First-principles data

PBEsol predicts that rocksaline MoMgN2 (-1.5% biaxial strain in the (0001) plane) has a static dielectric constant of 15.
r2SCAN gives B7As3Sb4 (R3, rhombohedral) (-2.4% biaxial strain in the (0001) plane) a calculated band gap of 0.9 eV.
SevenNet-0 (machine-learned potential) gives KSrSiO3F (P-6m2) an atomic volume of 19 Å^3/atom.
r2SCAN predicts that LiAgBaSe2 (Cmme, orthorhombic) has a Voigt–Reuss–Hill shear modulus of 18.47 GPa, a Young's modulus (Voigt–Reuss–Hill average) of 48.40 GPa, a Poisson's ratio νH in the Hill approximation of 0.310, a longitudinal sound velocity vl (polycrystalline) of 3.520 km s⁻¹ and a polycrystalline shear wave velocity of 1.846 km s⁻¹.
PET-MAD-S 1.6 (machine-learned potential) predicts that Al4GaSb5 (I-4) has an elastic tensor component C44 of 34.84 GPa, a Poisson's ratio νH in the Hill approximation of 0.277, a calculated Vickers hardness (empirical relation) of 3.984 GPa, a longitudinal sound velocity vl (polycrystalline) of 4.394 km s⁻¹, a polycrystalline shear wave velocity of 2.439 km s⁻¹ and a Debye temperature from elastic wave velocities of 261.9 K.
PBEsol gives InK3F6 (I4/m, tetragonal) (remark: without LO-TO splitting) an ω_max(Γ) of 488 cm⁻¹.
EAM (force field) predicts that Al3Co2Fe (I4/mmm, tetragonal) has an elastic tensor component C44 of 70.61 GPa, a Poisson's ratio νH in the Hill approximation of 0.368, a longitudinal sound velocity vl (polycrystalline) of 5.750 km s⁻¹, a polycrystalline shear wave velocity of 2.625 km s⁻¹ and a Debye temperature from elastic wave velocities of 373.3 K.
rMS-RPBEl predicts that SrCd3Ga2 (P6/mmm) has a ΔEf of -0.2 eV atom⁻¹.
PBEsol+D3 predicts that ordered In0.5Ga0.5As (Pmm2, orthorhombic) (remark: doubtful) has an average band velocity magnitude at EF of 10.60 10⁵ m/s.
PBEsol gives Co3Mn (P63/mmc, hexagonal) (-2% biaxial strain in the (0001) plane) a calculated band gap of 0.0 eV.
PBEsol+SOC predicts that Fe (Fm-3m, cubic) (+3.6% shear strain between [001] and [110]) has a calculated band gap of 0.0 eV. Experiment gives unstrained Fe (Im-3m) a band gap of 0 eV (a metal, no gap).
r2SCAN predicts that FeNi3 (P63/mmc, hexagonal) has an atomic volume of 11 Å^3/atom. Measurements on FeNi3 (Pm-3m) find a volume of 11.14 Å³/atom (diffraction).